Experiment gives MgS (Fm-3m) a highest zone-centre phonon of 240 cm⁻¹ (infrared spectroscopy). According to PBE, MgS in P63mc (remark: without LO-TO splitting) has a highest phonon wavenumber at q = 0 (without LO–TO splitting) of 403 1/cm.

At the PBE level, calcite CaCO3 (sheared by +2.25% between the [1-100] and [0001] axes) shows a strain-induced change in total energy of 0.635 meV per atom and a shear stress of 0.706 GPa.